Computed values

PBEsol predicts that the neutral hafnium self-interstitial in TiZrHf2O8 (P-42m) (cell size N_atoms = 24) has a calculated largest energy gap near the Fermi level of 2.356 eV and a calculated highest occupied to lowest unoccupied eigenvalue gap of 0.620 eV.
PBEsol gives CuAcTeO6 (P312) a ΔH_f of -1.66 eV/atom.
PBEsol predicts that AlCoIrMn (F-43m) has a Debye temperature (elastic) of 444.2 K.
PBEsol+DMFT gives a neutral vacant nickel site in Ni3CaO4 (Pm-3n) (cell size N_atoms = 32) a largest paramagnetic-state d-shell local moment at long times of 1.693 μB and a largest instantaneous d-shell magnetic moment of 1.806 μB.
HSE06 gives a neutral vacant tantalum site in Ta3TiMg3N8 (R-3m) (cell size N_atoms = 30) an electronic density of states near the Fermi level (within about 0.4 eV) of 0.109 states/eV per atom.
PBEsol gives a thin film exposing the (10-11) face of Zr3O2 (~12 Å thick, outermost Zr replaced by Hf) an electronic density of states near the Fermi level (within about 0.2 eV) of 0.553 states/eV per atom.
r2SCAN gives AlGaCo4Ti2 (P4/mmm) a cell parameter a of 4.097 angstrom and a unit-cell parameter c of 5.797 angstrom.
LDA predicts that the (100) surface of CdZn2SeTe2 (I-4m2) (10.7 Å film) has an electron affinity (EA) of 4.31 eV.
HISS gives a neutral vacant hydrogen site (9-fold site) in gadolinium(III) hydride (P-3c1) (cell size N_atoms = 24) (remark: doubtful) a spin polarization near the Fermi level of 88.56 %.
r2SCAN predicts that a neutral vacant antimony site (next to 4 Ga) in AlGa4InSb6 (P2) (cell size N_atoms = 24) has a calculated highest occupied to lowest unoccupied eigenvalue gap of 0.000 eV.
MS-PBEl predicts that PdCaSeO6(11-20) (P312) (slab thickness = 10.0 Å) has an electron affinity (EA) of 5.38 eV.
OFR2 gives Zn3Cu2Sc3 (P-62m) an electronic density of states near the Fermi level (within about 0.4 eV) of 0.778 states/eV per atom.
HSE06 predicts that Cd2Mg2Te3Se (C2) has a hole effective mass m_h* harmonically averaged over directions of 0.358 m_0, a Hill shear modulus of 14.70 GPa, a Young's modulus (Voigt–Reuss–Hill average) of 39.35 GPa, a formation energy referenced to the I-42d phases of MgCdSe2 and MgCdTe2 of 7.924 meV atom⁻¹, a Poisson's ratio from the Hill-averaged bulk and shear moduli of 0.339 and an isotropic aggregate V_P of 3.590 km s⁻¹.
SevenNet-l3i5 (machine-learned potential) gives ZnMg3Cu4Au (Fmm2) a Hill shear modulus of 22.64 GPa, a Young's modulus (Voigt–Reuss–Hill average) of 62.46 GPa, a frequency of the highest optical mode at Γ in the computed cell of 325.9 cm^-1, a formation energy referenced to the I4/mmm phases of AuCu4Zn4 and AuCu4Mg4 of -17.74 meV atom⁻¹, a Poisson's ratio from the Hill-averaged bulk and shear moduli of 0.379 and an isotropic aggregate V_P of 4.013 km s⁻¹.
HSE06+D3 gives a freestanding sheet of SiBiTe3 (P-31m) (layer number N = 1) an energy of cleavage of 0.19 J/m^2.
r2SCAN+SOC gives TiHfSi4 (Pmma) an electronic density of states near the Fermi level (within about 0.4 eV) of 0.255 states/eV per atom.
PBEsol gives Zn2AgY3Mg3 (P-62m) a lowest optical-branch frequency at the BZ center (negative for an imaginary mode) of 88.46 cm^-1.
r2SCAN predicts that Te substituting for V in MgV2O4 (I41/amd) (1 in 8) has a spin polarization near the Fermi level of 19.82 %, a M_tot per cell of 2.611 μB and a maximum site-projected spin moment of 1.730 μB.
HSE06 gives GaInPAs(010) (Pmm2) (slab thickness = 18.3 Å) a mean NN distance of 2.471 angstrom, a z_max − z_min of the slab's atomic positions of 16.77 angstrom and a smallest interatomic separation of 2.344 angstrom.
LDA gives the (11-20) surface of Nb2CuCS2 (P3m1) (10.0 Å film) a vacuum work function of 4.59 eV.
PBEsol gives PdFe4Hf5 (P4/mmm) an elastic modulus C33 of 312.3 GPa, an elastic modulus C44 of 61.08 GPa, a Poisson's ratio from the Hill-averaged bulk and shear moduli of 0.320, an isotropic aggregate V_P of 4.625 km s⁻¹, a transverse elastic wave velocity in the polycrystal of 2.380 km s⁻¹ and a Debye temperature (elastic) of 318.7 K.
r2SCAN predicts that Hg substituting for Zn in VNi2Zn (P4/mmm) (1 in 8) has a substitutional energy of 1.47 eV.
In experiments on undoped Ge2SSe (alloy, Pnma), the band gap is 1.38 eV (polarised absorption and photoreflectance). HSE06 gives sulfur-site arsenic (site 1 of 3) in Ge2SSe (P3m1) (site fraction 1/12) a calculated largest energy gap near the Fermi level of 0.285 eV and a calculated highest occupied to lowest unoccupied eigenvalue gap of 0.000 eV.
EAM (force field) gives Fe2Co2Pd (I4/mmm) an average volume per atom of 12.0 Å^3/atom.